First-principles data

We ran PET-OMat-S+D3(BJ) (machine-learned potential) on InS (C2/m, #12) and found that its average volume per atom is 22 Å³/atom. In the lab, InS (Pnnm) shows a volume of 23.29 Å³/atom (diffraction).

We ran PBE on Sr3CrN3 (P63/m, #176) (ε_[1-100] = +2%, uniaxial) and found that its DOS near E_F (about ±0.4 eV) is 0.262 states/eV per atom, its strain energy E_s is 1.191 meV/atom and its longitudinal stress in uniaxial tension (+) or compression (−) is 0.981 GPa.

When a freestanding sheet of GaSe is calculated with PBE+D3(BJ), the electron affinity χ is 3.8 eV.

We ran r2SCAN on InGaAlN3 (P3m1) and found that its average electron effective mass is 0.16 m_0.

We ran PBEsol on ordered Mg0.8Cd0.2O (Immm, #71) (2 GPa) and found that its average electron effective mass is 0.32 m_0.

When La6CdInC2 (P4/mmm, #123) ((110) in-plane biaxial strain of +1.6%) is calculated with PBEsol, the average volume per atom is 28 Å³/atom.

When ordered Ga0.875Al0.125As (Cm, #8) ((100) in-plane biaxial strain of +1%) is calculated with PBE, the average volume per atom is 24 Å³/atom.

When TlSbPF (R3m, #160) (ε_[1-100] = -0.75%, uniaxial) is calculated with rev-vdW-DF2, the average volume per atom is 24 Å³/atom.

When ordered Na0.5Li0.5BO2 (I-4, #82) (ε_[110] = -3.6%, uniaxial) is calculated with PBE+D3(BJ), the average electron effective mass is 0.65 m_0.

We ran PBE+D3(BJ) on Al2S2Se (P-3m1) and found that its average volume per atom is 22 Å³/atom.

When a freestanding sheet of SnBiSbTe4 (biaxial in-plane strain ε = -1%) is calculated with PBE, the electron affinity χ is 4.1 eV.

We ran rSCAN on GaAlBN3 (P3m1, #156) and found that its average electron effective mass is 0.35 m_0.

When Th2AsN2 (I4/mmm) (at 2 GPa) is calculated with PET-OMat-S (machine-learned potential), the average volume per atom is 21 Å³/atom.

We ran LDA on Cs6OCl4 (R-3c, #167) (under uniaxial strain of +2% in the [0001] direction, other dimensions fixed) and found that its calculated electronic band gap is 2.1 eV.

We ran BLYP on Ni2H (R-3m, #166) and found that its calculated electronic band gap is 0.0 eV.

We ran MACE-MPA-0 (machine-learned potential) on CuGaO2 (P3m1, #156) and found that its average volume per atom is 13 Å³/atom. Measurements on CuGaO2 (R-3m) find a volume of 11.32 Å³/atom (diffraction).

We ran LDA+U on H4CaMgO4 (C2/m, #12) (remark: without LO-TO splitting) and found that its maximum zone-center phonon frequency (no LO-TO splitting) is 3647 cm⁻¹.

We ran HSE06@PBE on wurtzite ZnS (P63mc) (started as wurtzite) and found that its calculated smallest valence-to-conduction band gap at the same k-point is 3.490 eV. In the lab, it shows a band gap of 3.91 eV (2H, 2 K, gap at Gamma).

We ran PBE on PbAs2Sb2O9 (I4/mmm) (at 2.5 GPa) and found that its average volume per atom is 15 Å³/atom.

When Tl2LaLuS4 (C2/m) is calculated with PBE, the calculated smallest valence-to-conduction band gap at the same k-point is 1.772 eV.

We ran SevenNet-0 (machine-learned potential) on CuAu-ordered GaP0.5As0.5 (P-4m2, #115) (remark: without LO-TO splitting) and found that its maximum zone-center phonon frequency (no LO-TO splitting) is 315 cm⁻¹.

We ran HSE06@PBE on ordered Na0.5Li0.5AlO2 (Pc, #7) ((100) in-plane biaxial strain of +2%) and found that its calculated smallest valence-to-conduction band gap at the same k-point is 5.812 eV.

We ran r2SCAN+rVV10 on tolbachite (CuCl2) (remark: without LO-TO splitting) and found that its maximum zone-center phonon frequency (no LO-TO splitting) is 304 cm⁻¹.

When Mg3Ni2Ga (Fd-3m, #227) is calculated with PBE, the formation energy per atom is -0.3 eV atom⁻¹.